| Compound | Symmetry | System | Functional | Volume [Å³/atom] | experimental value |
|---|---|---|---|---|---|
| Ti2TaNbW4 | P2/m | +0.75% uniaxial strain along [100] | PET-OMat-S (machine-learned potential) | 17 | - |
| Fe | I4/mmm | uniaxial strain ε = -0.8% along [100] | MEAM (force field) | 12 | unstrained Fe (Im-3m): volume = 11.78 Å³/atom (298 K, diffraction) |
| SnMoS4 | Cm | -3% biaxial strain in the (100) plane | PBE+D3(BJ) | 19 | - |
| CSi2O6 | C2 | - | SevenNet-l3i5 (machine-learned potential) | 11 | - |
| InGaAsSb | Cm | - | rVV10 | 30 | - |
| ordered TiSi0.5Ge0.5 | Pmmm | -0.5% isotropic strain within the (001) plane | PET-OMat-S (machine-learned potential) | 15 | - |
| NbAg7 | Im-3m | - | MACE-MPA-0 (machine-learned potential) | 19 | - |
| ordered Si0.5Ge0.25Sn0.25 | Pmm2 | -1.6% isotropic strain within the (001) plane | PBEsol | 24 | - |